First-principles data

compound; space group; case; method; remark; result; lab value
HfZrO4; I-42m, No. 121; -; PBEsol; doubtful: it includes the strain energy of another functional's geometry; E − E(Pmmn ordering) -0.266 meV/atom; -
ScB2N3; Cm, No. 8; -; vdW-DF-cx; -; atomic volume 8.5 Å3/atom; -
BaYMn2O5; P4/mmm, No. 123; -2.4% strain applied along the [001] axis; PBEsol; not the ground state; magnetic moment 0.81 Bohr magnetons per atom; unstrained BaYMn2O5 (P4/nmm): saturation moment per atom 0.1056 μB (powder, magnetization)
Hf2Ti3N5; I4/mmm; +1.5% uniaxial strain along [100]; PET-MAD-S 1.6 (machine-learned potential); -; "strain energy 2.316 meV/atom; uniaxial stress (+ tensile, − compressive) 4.667 GPa"; -
InAl3N4; Pm; -; PBE; -; heat of formation -0.97 eV/atom; -
cubic ZnS; -; +1.2% isotropic strain within the (001) plane; Stillinger-Weber (force field); -; atomic volume 19.9 Å3/atom; unstrained ZnS (F-43m): volume 20.51 Å³/atom (diffraction)
ScNb2VB4; P1, No. 1; P1 ordering, 50% unlike pairs; revPBE; doubtful: it includes the strain energy of another functional's geometry; heat of formation -0.70 eV/atom; -
SbBP2; P3m1, No. 156; -; r2SCAN; -; atomic volume 20.3 Å3/atom; -
NbTiGa6; C2/m, No. 12; -; PET-MAD-S 1.6 (machine-learned potential); -; bulk elastic modulus 99 GPa; -
wurtzite InSb; -; -; PET-OMAD-S (machine-learned potential); without LO-TO splitting; maximum zone-center phonon frequency (no LO-TO splitting) 174 cm⁻¹; InSb (F-43m): highest zone-centre phonon 184.8 cm⁻¹
Sr2ZrRuO6; C2/m; -; MACE-MPA-0 (machine-learned potential); -; bulk elastic modulus 154 GPa; -
Sn2GeC; P-4m2, No. 115; at 2 GPa; LDA; -; electronic density of states near the Fermi level (within about 0.2 eV) 0.122 states/eV per atom; -
InGa2AlO6; R3, No. 146; -4.5% isotropic strain within the (0001) plane; LDA; -; electron band mass 0.27 m_e; -
CuO; P42/mmc, No. 131; -; optB88-vdW; -; "electronic density of states near the Fermi level (within about 0.2 eV) 0.551 states/eV per atom; ⟨vF⟩ 2.988 10⁵ m/s"; -
Ti6AlSiC4; P-6m2, No. 187; -; PBE; -; electronic density of states near the Fermi level (within about 0.4 eV) 0.324 states/eV per atom; -
In2AsSb; R-3m, No. 166; ε_biax = +2% in the (10-10) plane, all other strains zero; PBE; -; "mean NN distance 2.945 Å; shortest bond length from In to its first coordination sphere 2.883 Å; maximum first-shell In–neighbour separation r_max 3.159 Å"; -
CaSrNb2O6; P4/mmm, No. 123; -; MACE-MPA-0 (machine-learned potential); -; "elastic stiffness c44 41.51 GPa; Poisson's ratio (Voigt–Reuss–Hill average) 0.333; aggregate compressional wave velocity VP 7.318 km s⁻¹; polycrystalline transverse sound velocity 3.662 km s⁻¹; Debye temperature derived from elastic moduli 515.4 K"; -
GeSi4C4Sn; P3m1, No. 156; -; r2SCAN; -; electronic density of states near the Fermi level (within about 0.2 eV) 0.128 states/eV per atom; -
ZrSiO4; P2, No. 3; -; r2SCAN; -; average of the 4 shortest interatomic distances from the Zr site 1.982 Å; -
GeBi4Te7; P-3m1; -; HSE06; -; calculated lowest direct band-gap energy E_dir 0.738 eV; band gap 0.21 eV (powder, temperature dependence of resistivity in the intrinsic region)
Sr6SiGeO2; Pmma, No. 51; +0.8% isotropic strain within the (001) plane; PBE; -; "maximum first-shell Ge–neighbour separation r_max 3.335 Å; lattice strain perpendicular to the (001) planes -0.434 %"; -
HfSiC2; P3m1, No. 156; -; SevenNet-l3i5 (machine-learned potential); -; "shear modulus (VRH average) 35.59 GPa; VRH Young's modulus 99.17 GPa; elastic stiffness c11 257.6 GPa; elastic stiffness c12 103.6 GPa; elastic stiffness c13 87.28 GPa; elastic stiffness c33 323.9 GPa"; -
BAl3Sb4; Pmm2, No. 25; at 1.5 GPa; r2SCAN; -; electronic density of states near the Fermi level (within about 0.2 eV) 0.258 states/eV per atom; -
Ga4P3N; P-43m; -; PBE; doubtful; electronic density of states near the Fermi level (within about 0.2 eV) 0.024 states/eV per atom; -